Calculated properties

Cs2ZrBr5I [I4mm], biaxial ε∥ = -1.6%, (100) plane
functional: r2SCAN
remark: without LO-TO splitting
highest-frequency Γ mode without LO–TO splitting: 226 cm⁻¹

Au3Ag [I4/mmm]
functional: HISS
electronic density of states near the Fermi level (within about 0.2 eV): 0.215 states/eV per atom
mean carrier speed at the Fermi energy: 15.56 10⁵ m/s

SnPbSi2O8 [C2/m]
functional: r2SCAN
transverse acoustic velocity vT in polycrystalline form: 4.134 km s⁻¹
ΘD (elastic): 631.0 K

PtPdAl2 [Fm-3m]
functional: MS2
remark: doubtful: it includes the strain energy of another functional's geometry
E_f: -0.94 eV/atom

ZrRhPdAu [Pmmm]
functional: r2SCAN
first-shell Zr bond distance (max.): 2.919 Å

molybdenum diboride (MoB2) [P6_3/mmc], lattice parameters set to CrB2 values
functional: HSE06
lowest optical phonon frequency at Γ (imaginary shown as negative): 142.5 cm⁻¹

ZrMo2C [Cmmm]
functional: SG4
E_f: -0.23 eV/atom

CaZn [Pm-3m]
functional: HSE06
cell volume per atom: 25.6 Å3/atom

LaNbS4 [P2/c]
functional: vdW-DF2
remark: doubtful: it includes the strain energy of another functional's geometry
E_f: -1.64 eV/atom

4H-germanium
functional: HSE06
a-axis lattice constant: 4.012 Å
c-axis lattice parameter: 13.16 Å
volumetric mass density: 5.258 g/cm³
average nearest-neighbor distance: 2.457 Å
min. Ge–1NN distance: 2.456 Å
first-shell Ge bond distance (max.): 2.478 Å
measured: a = 3.99, c = 13.107 Å (4-layer polytype, powder X-ray diffraction refinement); Ge (α, Fd-3m): density = 5.32 g/cm³

Tl2SiSe3 [P-1], biaxial ε∥ = -2.4%, (001) plane
functional: HSE06
lowest optical phonon frequency at Γ (imaginary shown as negative): 23.67 cm⁻¹

germanium selenide (GeSe) [Cmcm]
functional: r²SCAN+rVV10
remark: doubtful: two programs disagree under rev-vdW-DF2
b-axis length: 13.92 Å

BaHfSb2O8 [C2/m]
functional: PBEsol
lowest optical phonon frequency at Γ (imaginary shown as negative): -39.85 cm⁻¹
mean clamped-ion dielectric constant: 3.653
static refractive index n(0) averaged over directions: 1.911

CrPt2 [Immm]
functional: r2SCAN
remark: not the ground state; doubtful
cell volume per atom: 13.9 Å3/atom

Ti4Mn [I4/m], on the lattice of Ti4Mo
functional: SevenNet-l3i5 (machine-learned potential)
remark: without LO-TO splitting
highest-frequency Γ mode without LO–TO splitting: 230 cm⁻¹

NaCl2 [I4/mmm]
functional: HSE06
calculated Eg (direct): 4.224 eV